Simulation summary

compound & symmetry & system & theory & volume per atom [A^3/atom] & expt. \\
\hline
CrAl$_3$O$_6$ & R3, rhombohedral & - & PBE & 9.1 & - \\
LaY$_4$As$_5$ & R$\bar{3}$m, rhombohedral & - & LDA & 24.0 & - \\
zinc silicon nitride & P3m1, trigonal & +1% uniaxial strain along [0001] & LDA & 10.2 & - \\
Y$_2$GaVO$_7$ & Cm, monoclinic & -1.5% uniaxial strain along [010] & PBEsol & 14.2 & - \\
Hf$_3$SnO$_8$ & Amm2, orthorhombic & - & r2SCAN & 11.1 & - \\
ordered Zr$_{0.5}$Ti$_{0.5}$Si$_2$ & F222, orthorhombic & -1.2% uniaxial strain along [100] & PBE & 15.4 & - \\
LiF & Fm-3m & at 5 GPa & LDA & 7.1 & LiF (Fm-3m) at ambient pressure: volume = 8.17 Å³/atom (diffraction) \\
Sn4SiGe3 & Cm & +3% biaxial strain in the (001) plane & r2SCAN & 29.6 & - \\
AuCoSe$_2$ & Amm2, orthorhombic & - & PBEsol & 21.0 & - \\
Y3Hf3CoHg2 & Amm2 & -1.6% uniaxial strain along [010] & PET-OMat-S (machine-learned potential) & 23.6 & - \\
Sn$_2$CGe & P3m1, trigonal & - & PBE & 22.6 & - \\
HgZn$_2$SeTe$_2$ & P3m1, trigonal & at 4 GPa & revPBE & 28.1 & - \\